1. SnCdS2 (space group R3m, rhombohedral), +1.5% axial strain along [1-100] at fixed cross-section: PBE+D3(BJ) (remark: without LO-TO splitting) ω_max(Γ) 298 cm⁻¹
2. CoPtSi2 (space group Pmn2_1, orthorhombic): PET-OMat-S (machine-learned potential) (remark: without LO-TO splitting) ω_max(Γ) 468 cm⁻¹
3. SnAg4Se2S2 (space group P-42_1m, tetragonal): SevenNet-0 (machine-learned potential) (remark: without LO-TO splitting) ω_max(Γ) 292 cm⁻¹
4. Sc2YAl2N5 (space group R-3m): PET-MAD-S 1.6+D3(BJ) (machine-learned potential) (remark: without LO-TO splitting) ω_max(Γ) 745 cm⁻¹
5. hafnium germanate (HfGeO4) (space group C2/m, monoclinic): r²SCAN (remark: without LO-TO splitting) ω_max(Γ) 936 cm⁻¹
6. NbTaN2 (space group P3m1, trigonal): PET-OMAD-S (machine-learned potential) (remark: without LO-TO splitting) ω_max(Γ) 625 cm⁻¹
7. hafnium disulfide (HfS2), freestanding sheet: PET-OMAD-S (machine-learned potential) (remark: without LO-TO splitting) ω_max(Γ) 316 cm⁻¹
8. MnPbCa2O6 (space group I4/m, tetragonal): PET-OMat-S (machine-learned potential) (remark: without LO-TO splitting) ω_max(Γ) 651 cm⁻¹
9. TiZrN2 (space group P4/mmm, tetragonal), +3% axial strain along [001] at fixed cross-section: GGA-PBE (remark: without LO-TO splitting) ω_max(Γ) 544 cm⁻¹
10. ScInN2 (space group Pmn21), +0.8% uniaxial strain along [001]: r2SCAN+D3(BJ) (remark: without LO-TO splitting) ω_max(Γ) 633 cm⁻¹
11. silica (SiO2) (space group Imma, orthorhombic), ε_biax = -0.8% in the (100) plane: r²SCAN (remark: without LO-TO splitting) ω_max(Γ) 1277 cm⁻¹ [experiment: unstrained SiO2 (rutile (stishovite), P42/mnm): highest zone-centre phonon = 967 cm⁻¹ (Raman scattering)]
12. InSc5Al2N8 (space group I-4m2): PET-OMat-S (machine-learned potential) (remark: without LO-TO splitting) ω_max(Γ) 620 cm⁻¹
13. ferroelectric sodium nitrite, under uniaxial strain of -0.8% in the [010] direction: GGA-PBE (remark: without LO-TO splitting) ω_max(Γ) 1290 cm⁻¹ [experiment: unstrained NaNO2 (Imm2): highest zone-centre phonon = 1327 cm⁻¹ (powder, Raman)]
14. diamond cubic tin: GFN1-xTB (tight binding) (remark: without LO-TO splitting) ω_max(Γ) 214 cm⁻¹ [experiment: Sn (alpha (diamond cubic), Fd-3m): highest zone-centre phonon = 196.7 cm⁻¹ (film, 300 K, Raman mapping)]
15. SnSi7C5Ge3 (space group Pm, monoclinic): PET-OMat-S (machine-learned potential) (remark: without LO-TO splitting) ω_max(Γ) 752 cm⁻¹
16. barium disilicide (BaSi2) (space group P6/mmm, hexagonal), pressure: 2 GPa: GGA-PBE (remark: without LO-TO splitting) ω_max(Γ) 433 cm⁻¹ [experiment: BaSi2 (orthorhombic, Pnma): highest zone-centre phonon = 486 cm⁻¹ (film, Raman microscopy)]